Relaxed structures from a DFT study of C on N's site in BN (F-43m)

They can include metastable forms and reference structures, such as a clean host or a free molecule. Learned potentials proposed many of the starting structures, and made any amorphous part.

A periodic cell (B64CN63, charge +3), relaxed in r2SCAN with forces of up to 0.31 eV/Å left:
128
Lattice="-7.2194 0 7.2194 0 7.2194 7.2194 -7.2194 7.2194 0" pbc="T T T"
N -2.705 2.704 2.708
N -4.507 4.504 2.712
N -6.314 6.296 2.716
N -8.11 8.109 2.691
B -1.813 1.823 3.609
B -3.611 3.61 3.608
B -0.012 3.62 3.609
B -5.404 5.402 3.608
B -7.207 7.217 3.598
N -4.513 2.702 4.522
N -6.316 4.509 4.517
N -2.704 4.507 4.515
N -8.119 6.317 4.509
N -4.507 6.312 4.514
N -9.924 8.116 4.513
N -6.313 8.12 4.508
N -8.118 9.923 4.506
B -3.603 1.824 5.41
B -5.408 3.623 5.407
B -1.805 3.61 5.411
B -7.216 5.417 5.41
B -3.611 5.417 5.41
B -0.014 5.404 5.408
B -9.018 7.22 5.411
B -5.412 7.219 5.409
B -1.816 7.213 5.406
B -7.214 9.019 5.41
B -5.415 10.823 5.41
N -6.322 2.71 6.328
N -8.123 4.517 6.318
N -4.51 4.51 6.32
N -9.922 6.315 6.317
N -6.315 6.317 6.317
N -2.707 6.314 6.32
N -11.739 8.107 6.337
N -8.119 8.121 6.316
N -4.511 8.12 6.318
N -9.926 9.923 6.32
N -6.316 9.923 6.317
N -8.122 11.726 6.319
B -5.383 1.877 7.203
B -7.223 3.63 7.216
B -3.597 3.625 7.208
B -9.021 5.416 7.216
B -5.416 5.424 7.217
B -1.817 5.402 7.208
B -10.819 7.213 7.223
B -7.216 7.221 7.214
B -3.616 7.22 7.217
B -0.049 7.194 7.204
B -9.016 9.018 7.218
B -5.413 9.022 7.215
B -1.82 9.022 7.214
B -7.217 10.819 7.216
B -3.609 10.825 7.216
B -5.414 12.621 7.22
N -8.133 2.722 8.122
N -9.924 4.51 8.125
N -6.316 4.517 8.123
N -11.704 6.287 8.125
N -8.12 6.317 8.124
N -4.512 6.317 8.123
C -13.526 8.069 8.141
N -9.922 8.119 8.124
N -6.316 8.12 8.125
N -2.709 8.121 8.124
N -11.722 9.934 8.13
N -8.12 9.923 8.124
N -4.512 9.923 8.126
N -9.928 11.728 8.128
N -6.316 11.724 8.125
N -8.136 13.516 8.129
B -7.258 1.872 9.011
B -9.038 3.624 9.021
B -5.413 3.629 9.021
B -10.815 5.398 9.02
B -7.219 5.424 9.021
B -3.613 5.419 9.021
B -12.596 7.186 9.013
B -9.018 7.217 9.021
B -5.416 7.221 9.022
B -1.818 7.217 9.017
B -10.818 9.018 9.022
B -7.217 9.021 9.021
B -3.617 9.021 9.02
B -9.021 10.823 9.02
B -5.412 10.821 9.022
B -7.217 12.622 9.02
N -8.119 4.511 9.927
N -9.92 6.312 9.931
N -6.317 6.318 9.931
N -11.711 8.118 9.935
N -8.12 8.12 9.932
N -4.513 8.121 9.932
N -13.526 9.928 9.917
N -9.923 9.926 9.931
N -6.316 9.923 9.933
N -11.73 11.735 9.93
N -8.121 11.726 9.931
N -9.928 13.535 9.93
B -9.026 5.416 10.826
B -5.417 5.419 10.827
B -10.82 7.21 10.826
B -7.219 7.22 10.826
B -3.616 7.22 10.827
B -12.63 9.015 10.817
B -9.021 9.022 10.826
B -5.418 9.02 10.826
B -10.829 10.828 10.824
B -7.218 10.824 10.827
B -9.023 12.634 10.824
N -8.121 6.315 11.739
N -9.924 8.121 11.736
N -6.318 8.12 11.743
N -11.73 9.925 11.731
N -8.121 9.925 11.738
N -13.533 11.729 11.732
N -9.925 11.731 11.733
N -11.731 13.535 11.737
B -5.423 7.219 12.635
B -10.83 9.023 12.629
B -7.223 9.021 12.632
B -9.024 10.829 12.631
B -10.83 12.634 12.632
N -8.131 8.12 13.542
N -9.929 9.928 13.539
N -11.728 11.726 13.537
N -13.531 13.525 13.544

A periodic cell (B64CN63, net moment 1 μB), relaxed in r2SCAN with forces of up to 0.33 eV/Å left:
128
Lattice="-7.2194 0 7.2194 0 7.2194 7.2194 -7.2194 7.2194 0" pbc="T T T"
B -3.607 1.804 1.804
B -0.002 1.81 1.81
B -5.412 3.61 1.804
B -7.213 5.417 1.807
B -9.018 7.224 1.807
B -5.41 7.211 1.81
N -2.707 2.707 2.708
N -4.51 4.509 2.708
N -6.315 6.3 2.726
N -8.135 8.121 2.726
B -3.608 3.608 3.606
B -9.023 5.413 3.609
B -5.415 5.41 3.613
B -7.218 7.218 3.609
B -3.607 7.218 3.612
B -9.025 9.022 3.613
B -5.414 9.023 3.609
B -7.218 10.83 3.613
N -4.512 2.706 4.51
N -6.317 4.508 4.513
N -2.706 4.511 4.514
N -8.123 6.313 4.515
N -4.509 6.314 4.516
N -9.928 8.119 4.513
N -6.316 8.12 4.514
N -8.123 9.927 4.516
B -3.607 1.802 5.407
B -9.023 3.608 5.414
B -5.416 3.611 5.407
B -1.804 3.608 5.413
B -10.828 5.413 5.414
B -7.22 5.412 5.415
B -3.609 5.413 5.413
B -9.024 7.217 5.415
B -5.414 7.218 5.415
B -7.219 9.023 5.415
B -3.608 9.024 5.416
B -5.412 10.829 5.416
N -6.318 2.712 6.304
N -8.122 4.511 6.316
N -4.512 4.509 6.318
N -9.926 6.315 6.316
N -6.317 6.315 6.317
N -2.704 6.317 6.317
N -11.726 8.118 6.305
N -8.122 8.12 6.317
N -4.51 8.12 6.317
N -9.928 9.924 6.318
N -6.316 9.926 6.317
N -8.12 11.732 6.317
B -9.019 1.807 7.221
B -5.416 1.803 7.179
B -10.827 3.609 7.219
B -7.222 3.604 7.221
B -3.61 3.607 7.211
B -12.63 5.416 7.221
B -9.025 5.412 7.219
B -5.415 5.412 7.221
B -1.803 5.414 7.211
B -10.833 7.215 7.221
B -7.219 7.217 7.219
B -3.607 7.22 7.221
B -9.025 9.021 7.221
B -5.413 9.023 7.22
B -7.217 10.829 7.221
N -8.133 2.718 8.124
N -9.926 4.511 8.121
N -6.317 4.509 8.121
N -11.719 6.303 8.124
N -8.121 6.315 8.121
N -4.511 6.316 8.12
N -9.928 8.119 8.121
N -6.316 8.12 8.121
N -2.704 8.121 8.121
N -11.733 9.924 8.129
N -8.121 9.925 8.121
N -4.511 9.926 8.121
N -9.926 11.73 8.126
N -6.315 11.732 8.121
N -8.119 13.536 8.129
C -13.535 8.12 8.157
B -9.025 3.61 9.02
B -10.827 5.411 9.02
B -7.22 5.411 9.024
B -3.61 5.415 9.025
B -9.026 7.217 9.023
B -5.414 7.218 9.023
B -10.834 9.017 9.026
B -7.219 9.023 9.023
B -12.639 10.823 9.026
B -9.022 10.826 9.025
N -8.122 4.512 9.928
N -9.925 6.314 9.928
N -6.317 6.316 9.924
N -11.717 8.12 9.945
N -8.121 8.12 9.924
N -4.511 8.12 9.924
N -13.536 9.94 9.946
N -9.926 9.926 9.926
N -6.316 9.925 9.924
N -11.73 11.73 9.926
N -8.121 11.73 9.926
N -9.925 13.534 9.926
B -9.024 5.413 10.825
B -5.414 5.413 10.827
B -7.219 7.218 10.826
B -3.608 7.218 10.827
B -9.024 9.023 10.827
B -5.413 9.023 10.825
B -10.829 10.827 10.829
B -7.218 10.828 10.827
N -8.121 6.315 11.73
N -9.924 8.121 11.732
N -6.316 8.12 11.726
N -11.729 9.927 11.734
N -8.122 9.927 11.725
N -13.535 11.732 11.732
N -9.926 11.73 11.731
N -11.729 13.533 11.726
B -7.216 5.411 12.626
B -9.025 7.22 12.626
B -5.412 7.216 12.625
B -7.221 9.025 12.625
N -8.125 8.122 13.524
N -9.926 9.926 13.535
N -11.729 11.729 13.535
N -13.533 13.528 13.523
B -7.215 7.218 14.399
